Hf3NbSe8 [Pm-3m] (at 4.5 GPa) was studied in DFT-PBEsol, where its volume equals 21.2 Å³ per atom.
vacancy-ordered double perovskite cesium hexachlorostannate (under biaxial strain of +1.5% in the (001) plane) was studied in DFT-PBEsol, where its volume equals 31.3 Å³ per atom. Measurements on unstrained Cs2SnCl6 (Fm-3m) find a volume of 30.78 Å³/atom (diffraction).